formula & symmetry & case & method & V/N [Å3/atom] & observed \\
\hline
Rb$_{2}$VOF$_{4}$ & Cmcm, orthorhombic & - & PBE+U & 19.2 & - \\
ZrBr$_{4}$ & P2/c, monoclinic & under biaxial strain of -3% in the (001) plane & rev-vdW-DF2 & 31.3 & - \\
Nd$_{2}$Cu$_{9}$Mn$_{3}$As$_{7}$ & Pm, monoclinic & - & DFT-PBE & 16.2 & Nd2Cu9Mn3As7 (P-6): volume 16.05 Å³/atom (173 K, diffraction) \\
AlSc$_{2}$N$_{3}$ & Immm, orthorhombic & - & DFT-PBEsol & 10.3 & - \\
Sc$_{2}$InN$_{3}$ & Immm, orthorhombic & uniaxial strain ε = -1.2% along [100] & DFT-PBE & 11.9 & - \\
MoAl$_{2}$ & P4/mmm, tetragonal & under biaxial strain of +1.5% in the (001) plane & DFT-PBEsol & 19.1 & - \\
InBNAs & R3m, rhombohedral & - & PET-MAD-S 1.6 (machine-learned potential) & 14.8 & - \\
TiNb$_{2}$Mo$_{5}$ & Cm, monoclinic & under biaxial strain of -0.8% in the (001) plane & DFT (r2SCAN) & 16.1 & - \\
AgGaTi$_{2}$O$_{6}$ & P4/mmm, tetragonal & - & MACE-MPA-0 (machine-learned potential) & 11.5 & - \\
SrMgBr4 & P4/mmm & - & RPBE & 32.0 & - \\
3R-WS$_{2}$ & - & - & rev-vdW-DF2 & 18.0 & volume 17.74 Å³/atom (diffraction) \\
SnGe3Te4 & R-3m & +2.4% biaxial strain in the (10-10) plane & DFT-PBE & 30.0 & - \\